Computed values

With PBEsol, we obtain for a sheet of HfSn2Se6 (+0.75% biaxial strain in its plane) a strain energy of 0.944 meV atom⁻¹ and a mean in-plane 2D stress (positive = tensile) of 0.562 N/m.
Calculations on Al2 Ga1 In1 O6 in R3 ([0001] axis strained by +2%, remaining dimensions unchanged) with RPBE yield a strain energy of 3.841 meV atom⁻¹ and a uniaxial stress σ (positive in tension) of 5.899 GPa.
Calculations on Pb₂ZrTiO₆ (lead zirconate titanate 50/50) in Pmm2 with SevenNet-0 (machine-learned potential) yield a volume per atom of 14 Å³/atom.
With optB88-vdW, we obtain for Au1 Ir1 La2 Si2 in Imm2 (uniaxially strained by -1.5% along [100]) a density of states N(E) averaged over approximately E_F ± 0.2 eV of 0.663 states/eV per atom.
With PBEsol, we obtain for ScNbO4 in P-4m2 (remark: doubtful) a conduction-band effective mass of 0.60 mₑ.
Calculations on SiGe5N8 in I-4 with LAK (remark: doubtful) yield a m_h* (harmonic average over directions) of 1.511 mₑ.
With r2SCAN+D3(BJ), we obtain for WMoS2Se2 in P-6m2 (-1% biaxial strain in the (0001) plane) a lowest optical-branch frequency at the BZ center (negative for an imaginary mode) of 28.52 cm-1.
With PBE, we obtain for Ge1 In6 N8 Zn1 in P3m1 ([11̄00], [0001] shear strain component = +2.25%) an average nearest-neighbor distance of 2.039 angstrom, a minimum first-shell distance around Zn of 2.032 angstrom and a largest Zn–ligand distance in the first coordination shell of 2.065 angstrom.
With HSE06@PBE, we obtain for WMoS4 in P-6m2 (+2% biaxial strain in the (0001) plane, other dimensions held) a calculated bandgap energy of 1.2 eV. As measured, unstrained WMoS4 (alloy, P63/mmc) has a band gap of 1.4 eV (photoluminescence at ambient conditions).
With PET-MAD-S 1.6+D3(BJ) (machine-learned potential), we obtain for InB2AlP4 in Amm2 (+2% uniaxial strain along [001]) (remark: without LO-TO splitting) a highest-frequency Γ mode without LO–TO splitting of 676 cm-1.
With PBE+D3(BJ), we obtain for Se4 Ta1 W1 in C2/m (uniaxially strained by +3% along [001]) (remark: doubtful) a density of states N(E) averaged over approximately E_F ± 0.4 eV of 0.451 states/eV per atom.
With PBE, we obtain for LiAgGeO3 in Pmm2 a m_h* (harmonic average over directions) of 1.103 mₑ.